Fe3CoNi [Fmm2], -1.2% biaxial strain in the (100) plane by PBEsol => longest distance from Co to its first shell of neighbours 2.422 Å, strain normal to the (100) plane 2.017 %
bcc Fe [Im-3m] by SCAN => density of states at the Fermi level 0.889 states/eV per atom, mean Fermi velocity 4.092 10⁵ m/s, spin polarisation near the Fermi level -70.05 %, shear modulus (Hill average) 24.04 GPa, Young's modulus (Hill average) 68.99 GPa, elastic constant C11 191.0 GPa; vs experimental value: shear modulus 80.26 GPa (298 K), Young's modulus 211.4 GPa (bcc), C11 241 GPa (α, 298 K)
W2S3Se [Cm] by PBE => hole mass (harmonic mean over directions) 0.679 m_e
Sr2YFe3O8 [P4/mmm] by r2SCAN => computed gap between filled and empty bands at the mesh's k-points, which can be wider than the band gap (0 if under 0.1 eV) 0.96 eV
SnGe4SeTe4 [Cm], +2% biaxial strain in the (010) plane, other dimensions held by r2SCAN => hole mass (harmonic mean over directions) 0.234 m_e, energy relative to the unstrained cell 4.697 meV/atom, mean in-plane stress, positive in tension 1.374 GPa
CoCuNb [Imma] by PBEsol => magnetic moment 0.09 μB per atom
Ge2LiNa [C2/c] by PET-OMat-S (machine-learned potential) => formation energy 0.03 eV per atom
CdSc2O4 [Fd-3m], on the lattice of CdGa2O4 by TPSS => computed smallest direct gap 3.434 eV
As4Mg2SiSn [I-4] by PBE0 => computed band gap 2.51 eV
Ge3Si [Cm] by HSE06@PBE => computed band gap 0.86 eV
O5SSr2 [C2/m] by r2SCAN => electron effective mass 0.53 electron masses
AsPS6Sb2 [Cm] by PBE => hole mass (harmonic mean over directions) 0.755 m_e
NiPtSi2 [Pmn21], under 6 GPa pressure by PET-OMat-S (machine-learned potential) => volume 13.4 Å³ per atom
SrTiO3 [P4mm] by PBEsol => density 5.147 g/cm³, mean distance to the nearest neighbour 2.081 Å, lattice constant a 3.894 Å, lattice constant c 3.904 Å, mean distance from the Sr site to its 12 nearest neighbours 2.756 Å; vs experimental value: SrTiO3 (Pm-3m): density 5.13 g/cm³ (specific gravity)
Bi2InSbTe6, sheet by r2SCAN => lattice constant a 4.338 Å, lattice constant b 7.499 Å, mean distance to the nearest neighbour 3.019 Å, height between the outermost atoms 7.418 Å
Pb2S6SnTi [Amm2], under 4 GPa pressure by PBEsol => volume 22.0 Å³ per atom
AlAsB3N3 [Pmm2] by r2SCAN+D3(BJ) (remark: doubtful: it includes the strain energy of another functional's geometry) => formation energy -0.29 eV per atom
Mn2Sb [P-62m] by PBEsol (remark: doubtful: it includes the strain energy of another functional's geometry) => formation energy 0.28 eV per atom; vs experimental value: Mn2Sb (P4/nmm): formation enthalpy -7.8 kcal/mol (298 K)
liberite (BeLi2O4Si), ε_[010] = +2.25%, uniaxial by PBEsol => lattice constant a 4.690 Å, lattice constant b 5.055 Å, lattice constant c 7.651 Å, density 2.665 g/cm³, mean distance to the nearest neighbour 1.718 Å, shortest distance from O to its first shell of neighbours 1.638 Å; vs experimental value: BeLi2O4Si (Pc): a = 4.702 Å (single crystal, single-crystal X-ray diffraction, on the paper's own axes); unstrained BeLi2O4Si (liberite, Pc): density 2.688 g/cm³
As2BGa [P-4m2] by HSE06 => computed smallest direct gap 1.360 eV
Ag2Se4SiZn [C2], ordered, space group C2 by PBE => energy relative to the I-4 order 81.02 meV/atom
Al2In2O3S3 [R3] by MACE-MPA-0 (machine-learned potential) => elastic constant C44 24.28 GPa
B2MoTi [I41md] by SevenNet-0 (machine-learned potential) => elastic constant C44 100.6 GPa
Al2AsSb [R3m], ε_[0001] = -3%, uniaxial by PBEsol (remark: without LO-TO splitting) => highest zone-center phonon 367 cm⁻¹
wurtzite AlAs [P63mc], +0.75% uniaxial strain along [1-100] by HSE06 => computed band gap 2.35 eV; vs experimental value: unstrained AlAs (phase not stated): band gap 2.24 eV (4 K)
Ge2SiTa [P3m1] by PBE => density of states within about 0.4 eV of the Fermi level 0.646 states/eV per atom
SnBiSbSe4 [R3m] by revTPSS => density of states within about 0.2 eV of the Fermi level 0.389 states/eV per atom
Hf3S8Ti, two-dimensional crystal by PBEsol => electron affinity 5.58 eV
Ga3InN4 [P-6m2] by MACE-MPA-0 (machine-learned potential) => volume 12.5 Å³ per atom
MoP3TaV [P-6] by PBEsol => density 8.207 g/cm³, mean distance to the nearest neighbour 2.416 Å, lattice constant a 5.540 Å, lattice constant c 3.203 Å, mean distance from the V site to its 6 nearest neighbours 2.387 Å
PbSnTe2 [P4/mmm] by LDA => bulk modulus 49 GPa
CaMn3O12Si4 [Im-3] by PBE+U => lattice constant a 7.128 Å